Simulation summary

CrFe₃Se₄ [P-43m] by MACE-MPA-0 (machine-learned potential) => average volume per atom 19.4 Å3/atom
Mn₃PdNi₄ [I4/mmm] by vdW-DF2 (remark: doubtful: it includes the strain energy of another functional's geometry) => ΔE_f 0.09 eV per atom
silica (SiO₂) [I4₁/amd], -0.5% uniaxial strain along [100] by PBEsol (remark: without LO-TO splitting) => highest Γ-point phonon frequency 1234 cm-1; vs experiment: unstrained SiO2 (rutile (stishovite), P42/mnm): highest zone-centre phonon = 967 cm⁻¹ (Raman scattering)
β-arsenic tritelluride, +1.6% uniaxial strain along [0001] by LDA => strain energy E_s 0.901 meV/atom, applied uniaxial stress (σ > 0 for tension) 0.642 GPa
HfTa₂VC₃ [R3m] by BEEF-vdW => D(E) averaged from about 0.2 eV below to about 0.2 eV above E_F 0.756 states/eV per atom
wurtzite ZnSe [P63mc] by r2SCAN-L => ΔE_f -0.79 eV per atom; vs experiment: ZnSe (F-43m): formation enthalpy = -163 kJ/mol (298 K)
scheelite-type yttrium orthovanadate, -1.2% biaxial strain in the (100) plane by HSE06 => calculated electronic band gap 4.45 eV; vs experiment: unstrained YVO4 (zircon, I41/amd): band gap = 3.8 eV (single crystal, optical absorption and reflectance)
Sr₂MgTe₃ [P-3m1] by WC => B_0 42 GPa
B2 IrAl [Pm-3m], +1% uniaxial strain along [110] by r2SCAN => calculated electronic band gap 0.00 eV
Al₃P₂As [P3m1] by LDA => wavenumber of the lowest-lying optical phonon at the Brillouin zone centre (negative if imaginary) 76.02 cm-1
BaPdPO6 [P312] by r2SCAN => ΔE_f -1.73 eV per atom
Al₅P₂AsSb₂ [Cm] by r2SCAN (remark: doubtful) => effective mass of electrons 0.32 mₑ
CS14 [R-3m], at 3 GPa by PBEsol+D3(BJ) => average volume per atom 19.8 Å3/atom; vs experiment: CS14 (R-3m) at ambient pressure: volume = 25.30 Å³/atom (diffraction)
A15 Nb3Sn [Pm-3n], +2.4% uniaxial strain along [001], other dimensions held by MACE-MPA-0 (machine-learned potential) => strain energy E_s 7.476 meV/atom, applied uniaxial stress (σ > 0 for tension) 5.157 GPa
PdPt₄ [C2/m], +0.5% uniaxial strain along [010] by EAM (force field) => average volume per atom 14.9 Å3/atom
BaLi2GeSSe3 [P1] by HSE06 => calculated electronic band gap 2.52 eV